First-principles data

Li2ZrF6 (space group P-31m), (10-10) surface, 12.9 Å film | LAK | ionization potential (IP): 9.36 eV
Sn2SiGeO8 (space group Immm) | DFT (PBEsol) | CBM effective mass: 0.24 m0
PtPdSi (space group I-4m2) | DFT (r2SCAN) | density of states within about 0.4 eV of the Fermi energy: 0.407 states/eV per atom
Ga4AlAs4Sb (space group Cm) | r2SCAN+SOC (remark: doubtful: it includes the strain energy of another functional's geometry) | heat of formation: -0.42 eV per atom
CaMoO4 (space group I41/amd) | TPSS | cell volume per atom: 15.3 A^3/atom; vs experiment: CaMoO4 (I41/a): volume = 12.99 Å³/atom (298 K, diffraction)
C15 ZrMo2, tungsten substituting for zirconium, site fraction 1/8 | DFT (PBE) | length of lattice vector a: 7.578 Å | mean dopant-site bond length (CN = 16): 3.153 Å | per-atom volume change ΔV/V0: -1.297 %
(0 1 0)-oriented BaSbBr surface (space group Fdd2), 10.2 Å slab | PET-OMat-S+D3(BJ) (machine-learned potential) | surface formation energy: 0.39 J/m2
AlGaPAs (space group Fmm2), nickel substituting for aluminum (site 1 of 3), 12.5% Ni substitution | DFT (PBEsol) | length of lattice vector a: 7.857 Å | cell length b: 7.851 Å | unit-cell edge length c: 21.97 Å | mean dopant-site bond length (CN = 4): 2.248 Å | per-atom volume change ΔV/V0: -1.508 %
hexagonal close-packed Ru | DFT (PBE) | cell volume per atom: 13.8 A^3/atom; vs experiment: volume = 13.57 Å³/atom (diffraction)
InGaAs2 (space group P3m1) | PET-OMAD-S+D3(BJ) (machine-learned potential) | cell volume per atom: 24.7 A^3/atom
IrO2 (space group P42/mnm) | DFT (PBE) | density of states within about 0.2 eV of the Fermi energy: 0.501 states/eV per atom
SnGe3O4 (space group I4mm) | rVV10 (remark: doubtful: the cell and its end members may not have kept one structure) | energy of mixing ΔE_mix (reference states: SnO and GeO, both in space group P4/nmm): 4.916 meV atom⁻¹
GeCSi4 (space group C2221) | DFT (r2SCAN) | orientationally averaged effective hole mass (harmonic average): 0.387 m0
Al5InP3As3 (space group Cm), (010) surface, 12.0 Å film | DFT (LDA) | CBM depth below vacuum: 4.43 eV
HfSSe (space group C2/m), sheet, 1 layer | DFT (PBE) | CBM depth below vacuum: 5.23 eV
(11-20)-oriented CdZn2O3 surface (space group P3m1), 6.7 Å slab | DFT (PBE) | ionization potential (IP): 5.80 eV
Be2BrCl3 (space group Cm) | PBE+D3(BJ) (remark: doubtful) | orientationally averaged effective hole mass (harmonic average): 3.836 m0
(11-20)-oriented MoRu surface (space group P-6m2), 9.7 Å slab | DFT (PBEsol) | calculated E_gap: 0.00 eV; vs experiment: bulk Mo0.5Ru0.5 (alloy): band gap = 0 eV (a metal, no gap)
(0 1 0)-oriented PbSO3 surface (space group P21/m), 5.3 Å slab | DFT (r2SCAN) | surface formation energy: 0.34 J/m2
sphalerite-type CdSe, silver substituting for cadmium, site fraction 1/16 | DFT (PBE) (remark: doubtful) | cell spin magnetic moment: 0.137 μB | highest spin moment of any atom: 0.016 μB
hcp Sc (space group P63/mmc), (0001) surface, 5.1 Å film | DFT (PBE) (remark: doubtful: it includes the strain energy of another functional's geometry) | surface formation energy: 1.21 J/m2
Sn3SSe5 (space group R3) | GLLB-SC | orientationally averaged effective hole mass (harmonic average): 0.711 m0
GeSiS2O2 (space group C2) | DFT (PBE) | CBM effective mass: 0.82 m0
(0 1 0)-oriented WMoSi4 surface (space group Cmmm), 11.7 Å slab | PET-OMAD-S (machine-learned potential) | surface formation energy: 2.45 J/m2